DFT results

Calculations on As₂SSe₂ (space group R3̄m, #166) ((0001)-plane biaxial strain: -1.5%) with DFT (LDA) (remark: without LO-TO splitting) yield a highest zone-center phonon frequency of 272 cm-1.
With rVV10, we obtain for WPtS3Se (space group P3m1) (remark: without LO-TO splitting) a highest zone-center phonon frequency of 330 cm-1.
Calculations on Y4Ti4Sn3Ge (space group I4mm) with DFT-PBEsol (remark: without LO-TO splitting) yield a highest zone-center phonon frequency of 243 cm-1.
Calculations on Zn2CdTe3 (space group Cmc21) with PET-MAD-S 1.6+D3(BJ) (machine-learned potential) (remark: without LO-TO splitting) yield a highest zone-center phonon frequency of 186 cm-1.
Calculations on hexagonal close-packed nickel with DFT-HSE06 (remark: doubtful: the run may have ended in a false, metastable or unconverged electronic or spin state; without LO-TO splitting) yield a highest zone-center phonon frequency of 265 cm-1.
Calculations on Mg3Al3Sb3SO2 (space group Cm) with SevenNet-l3i5 (machine-learned potential) (remark: doubtful: the cell's symmetry or starting geometry may have kept it from a lower structure; without LO-TO splitting) yield a highest zone-center phonon frequency of 451 cm-1.
Calculations on NaDyS₂ (space group R3̄m, #166) with DFT-r2SCAN (remark: without LO-TO splitting) yield a highest zone-center phonon frequency of 272 cm-1.
Calculations on Na₂InNbO₄ (space group I4̄2m, #121) with r2SCAN+D3(BJ) (remark: without LO-TO splitting) yield a highest zone-center phonon frequency of 805 cm-1.
Calculations on AlBAs₂ (space group P4̄m2, #115) ((001)-plane biaxial strain: -0.5%) with DFT-PBEsol (remark: without LO-TO splitting) yield a highest zone-center phonon frequency of 608 cm-1.
With SOGGA11, we obtain for bismuth oxysulfide (Bi₂O₂S) (space group P3̄m1, #164) ((0001)-plane biaxial strain: +1%) (remark: without LO-TO splitting) a highest zone-center phonon frequency of 380 cm-1.
Calculations on cinnabar-type mercury telluride (sheared by +2.4% between the [112̄0] and [0001] axes) with DFT-HSE06 (remark: without LO-TO splitting) yield a highest zone-center phonon frequency of 183 cm-1. As measured, HgTe (zinc blende, F-43m) has a highest zone-centre phonon of 116 cm⁻¹ (film, 1.5 K, resonant Raman scattering).
Calculations on Zr₂TaB₆ (space group P6/mmm, #191) with SevenNet-0 (machine-learned potential) (remark: without LO-TO splitting) yield a highest zone-center phonon frequency of 781 cm-1.
Calculations on GaAlNP (space group R3m, #160) (under 6 GPa) with DFT-r2SCAN (remark: without LO-TO splitting) yield a highest zone-center phonon frequency of 716 cm-1.
With MACE-MPA-0 (machine-learned potential), we obtain for Ga₂Sc₂BN₅ (space group Imm2, #44) (fixed Ga₂Al₂BN₅ cell) (remark: without LO-TO splitting) a highest zone-center phonon frequency of 942 cm-1.
Calculations on Hg₂Zn₃S₂Se₃ (space group R3m, #160) with DFT-PBEsol (remark: without LO-TO splitting) yield a highest zone-center phonon frequency of 311 cm-1.
With SevenNet-l3i5 (machine-learned potential), we obtain for Rh₂Co₃Ni (space group C2/m, #12) (+2% uniaxial deformation along [001], cell otherwise fixed) (remark: without LO-TO splitting) a highest zone-center phonon frequency of 299 cm-1.
With PET-OMat-S (machine-learned potential), we obtain for Y₂In₂AlN₅ (space group R3̄m, #166) (remark: without LO-TO splitting) a highest zone-center phonon frequency of 601 cm-1.
With DFT-HSE06, we obtain for BaAuIn₃ (space group I4mm, #107) (remark: without LO-TO splitting) a highest zone-center phonon frequency of 147 cm-1.
Calculations on MgZn₃Hg₂S₅Se (space group Cm, #8) with DFT-r2SCAN (remark: without LO-TO splitting) yield a highest zone-center phonon frequency of 354 cm-1.
Calculations on Cs₂Na₂OAt₂ (space group I4/mmm, #139) with DFT-r2SCAN (remark: without LO-TO splitting) yield a highest zone-center phonon frequency of 294 cm-1.
With DFT-PBEsol, we obtain for Cu₂TlAlOSe₃ (space group P1, #1) (remark: without LO-TO splitting) a highest zone-center phonon frequency of 658 cm-1.
Calculations on β-tellurium trioxide ((101̄0)-plane biaxial strain: +1.6%) with DFT-r2SCAN (remark: without LO-TO splitting) yield a highest zone-center phonon frequency of 828 cm-1.
Calculations on YPd2Al (space group P63/mmc) (+2.25% shear strain between [11-20] and [1-100]) with DFT-r2SCAN (remark: without LO-TO splitting) yield a highest zone-center phonon frequency of 295 cm-1.
Calculations on zinc-blende silicon carbide ((111)-plane biaxial strain: -0.5%) with MACE-MPA-0 (machine-learned potential) (remark: without LO-TO splitting) yield a highest zone-center phonon frequency of 754 cm-1. In the lab, unstrained SiC (3C (zinc blende), F-43m) shows a highest zone-centre phonon of 797.5 cm⁻¹ (292 K, FTIR reflectance).
With DFT-PBEsol, we obtain for Pt₂PdGa (space group P4/mmm, #123) (remark: without LO-TO splitting) a highest zone-center phonon frequency of 224 cm-1.
With DFT-PBEsol, we obtain for Zr₃RuCd₂ (space group P4/mmm, #123) (fixed Ti₃RuCd₂ cell) (remark: without LO-TO splitting) a highest zone-center phonon frequency of 264 cm-1.
With DFT-PBEsol, we obtain for Cd₂Zn₃Se₄Te (space group R3m, #160) (remark: without LO-TO splitting) a highest zone-center phonon frequency of 228 cm-1.
Calculations on CdHg₂ZnS₄ (space group P3m1, #156) with DFT-r2SCAN (remark: without LO-TO splitting) yield a highest zone-center phonon frequency of 319 cm-1.
Calculations on RbH₂I (space group Pmmn, #59) with rVV10 (remark: without LO-TO splitting) yield a highest zone-center phonon frequency of 4204 cm-1.
Calculations on LiLa₂AuO₂Se₂ (space group P4̄m2, #115) ((001)-plane biaxial strain: +2.4%) with DFT-PBEsol (remark: without LO-TO splitting) yield a highest zone-center phonon frequency of 415 cm-1.
With MACE-MPA-0+D3(BJ) (machine-learned potential), we obtain for InGa₂TeSe₂ (space group P3m1, #156) ((0001)-plane biaxial strain: +3.6%) (remark: without LO-TO splitting) a highest zone-center phonon frequency of 255 cm-1.
Calculations on ZrNbAs (space group I4/mmm) (+1.6% biaxial strain in the (001) plane) with DFT-PBEsol (remark: without LO-TO splitting) yield a highest zone-center phonon frequency of 270 cm-1.